DFT results

rutile HfO2 [P42/mnm] / DFT (LDA) / calculated smallest direct gap 3.904 eV; vs experiment: HfO2 (phase not stated): smallest direct gap = 5.9 eV
tetragonal Hf4N3(1 0 0) surface [I4/mmm, No. 139], 6.7-Å-thick slab / DFT-PBEsol / surface energy 1.8 J/m²
InSbSe3, two-dimensional crystal / DFT-PBE / E_f -0.4 eV/atom
orthorhombic La2CuO4 [Cmce, No. 64], neutral O-site vacancy (5-fold site), simulation box of 28 atoms / DFT-PBE / DOS near EF (about ±0.4 eV) 0.110 states/eV per atom
trigonal HfZrTiN3 [P3m1, No. 156], neutral N-site vacancy (next to 3 Hf and 3 Ti), pure-element reservoirs, 24-atom supercell / DFT-PBE (remark: doubtful: it includes the strain energy of another functional's geometry) / ΔEf 3.1 eV
La2NiSi3 [P-6m2] / DFT-PBE / DOS near EF (about ±0.4 eV) 0.700 states/eV per atom
Fe2CoNi [P4/mmm] / DFT-PBEsol / cell parameter a 2.861 Å / cell length c 5.368 Å / density ρ 8.665 g/cm3 / mean NN distance 2.426 Å / shortest nearest-neighbor distance 2.425 Å
hexagonal BaCoO3 / WC / total magnetic moment per atom 0.2 μB/atom
A-type Gd2O3(0001) surface, 5.8-Å-thick slab / DFT-PBEsol / valence band maximum below the vacuum level 5.9 eV
cubic HgTe(1 1 0) surface [F-43m, No. 216], 11.5-Å-thick slab / DFT-PBE / E_vac − E_CBM 4.4 eV; vs experiment: HgTe (F-43m): electron affinity = 5.5 eV
K2PbP3 [R-3m] / DFT (LDA) / atomic volume 23 A^3/atom
SiSn [Pmma], (001) surface, 18.3 Å film, hydrogen-capped / DFT (r2SCAN) / valence band maximum below the vacuum level 4.4 eV
wurtzite CdSe(10-10) surface [P63mc, No. 186], 3.7-Å-thick slab / HSE06@PBE / calculated bandgap energy 2.5 eV; vs experiment: bulk CdSe (α, P63mc): band gap = 1.74 eV (298 K)
rhombohedral InAlO3 [R3c, No. 161] / DFT-PBEsol (remark: doubtful: it includes the strain energy of another functional's geometry) / E_f -2.3 eV/atom
rhombohedral RuNiGe4 [R-3m, No. 166], neutral Ru on the Ni site, pure-element reservoirs, 24-atom supercell / DFT-PBE / ΔEf 0.5 eV
ZrPtSi [Pnma] / DFT-PBE / atomic volume 17 A^3/atom; vs experiment: volume = 16.17 Å³/atom (295 K, diffraction)
Pd [Fm-3m], (111) surface, 11.2 Å film / DFT (r2SCAN) / calculated bandgap energy 0.0 eV; vs experiment: bulk Pd (Fm-3m): band gap = 0 eV (a metal, no gap)
tetragonal MnCoFe3Ni3 [P-4m2, No. 115] / MEAM (force field) / G_Hill 64.26 GPa / VRH Young's modulus 171.8 GPa / frequency of the highest optical mode at Γ in the computed cell 289.6 cm⁻¹
trigonal InPN2 [P3m1, No. 156], two-dimensional crystal, number of layers: 3 / DFT (LDA) / DOS near EF (about ±0.2 eV) 0.223 states/eV per atom
chalcopyrite CdSnAs2(1 1 0) surface, 4.3-Å-thick slab / DFT-PBEsol / surface energy 0.5 J/m²
orthorhombic ordered Si0.5Ge0.5O2 [Pnc2, No. 30] / DFT (r2SCAN) / E_f -2.3 eV/atom
hexagonal Ca4Sb2Se [P-6m2, No. 187] / PET-OMat-S (machine-learned potential) / E_f -1.2 eV/atom
HfMoAs4 [Cm], (010) surface, 8.4 Å film / RPBE (remark: doubtful: it includes the strain energy of another functional's geometry) / surface energy 1.3 J/m²
CdCl2, Sb substituting for Cd in a sheet, 25% Sb / LAK / total magnetic moment per cell 1 Bohr magnetons / largest atomic spin magnetic moment 0.375 Bohr magnetons
trigonal Ti5NbN6 [P-3m1, No. 164], substitutional Hf on the Nb site, 1/4 substitution / DFT-PBEsol (remark: doubtful: two programs disagree under PBEsol) / energy of substitution -1.3 eV
orthorhombic PbSnO2 [Pmm2, No. 25], two-dimensional crystal, 1L nanosheet / MACE-MPA-0 (machine-learned potential) (remark: doubtful: it includes the strain energy of another functional's geometry) / E_f -1.3 eV/atom
tetragonal In2AlAs3 [I-4m2, No. 119], neutral As-site vacancy (next to 2 Al and 2 In), pure-element reservoirs, 30-atom supercell / DFT-PBE / ΔEf 3.0 eV
wurtzite AlN(10-10) surface, 8.1-Å-thick slab / DFT (r2SCAN) / valence band maximum below the vacuum level 5.8 eV; vs experiment: AlN (P63mc): ionisation energy = 9.5 eV (air-exposed epitaxial film, unchanged after sputter and anneal, synchrotron ARUPS)
rhombohedral ordered Zr0.5Ti0.5N(10-10) surface [R-3m, No. 166], 4.5-Å-thick slab / RPBE / DOS near EF (about ±0.2 eV) 0.436 states/eV per atom
trigonal Ti4Al2CN [P-3m1, No. 164] / DFT-PBEsol / DOS near EF (about ±0.2 eV) 0.439 states/eV per atom
cubic S [Pm-3m, No. 221] / LAK / atomic volume 18 A^3/atom; vs experiment: S (Fddd): volume = 25.32 Å³/atom (diffraction)
trigonal In2GaP2As [P3m1, No. 156], substitutional Ge on the As site, 1/4 substitution / HSEsol / calculated largest spacing between adjacent energy levels near the Fermi level 0.712 eV / calculated occupied-unoccupied gap 0.000 eV